Simulation summary

## orthorhombic germanium selenide, two-dimensional structure, 2-layer stack
DFT-LDA results
CBM depth below vacuum: 4.0 eV
lab value: GeSe (Pnma): electron affinity 4.27 eV (ionisation energy less the band gap)

## SnPS3, Pb substituting for Sn in a sheet, 1 in 6
GGA-PBE results
CBM depth below vacuum: 4.2 eV

## GaAlAs2 (P-4m2, no. 115), (100) facet, 14.3 Å thick film
GGA-PBE results
CBM depth below vacuum: 4.2 eV

## Cu3KS2 (C2/m, no. 12), (100) facet, 13.2 Å thick film
BLYP results
CBM depth below vacuum: 2.6 eV

## HfSe2 (P21/c), (001) surface, 12.9 Å film
r²SCAN results
CBM depth below vacuum: 4.3 eV

## Bi4Sb2S9, two-dimensional structure
vdW-DF-C09 results
CBM depth below vacuum: 5.3 eV

## Ga2TeSe (P63mc), sheet, 3 layers
r²SCAN+D3(BJ) results
remark: doubtful
CBM depth below vacuum: 4.7 eV

## PtPdCl4 (Pc, no. 7), two-dimensional structure, 2-layer stack
DFT-LDA results
CBM depth below vacuum: 5.5 eV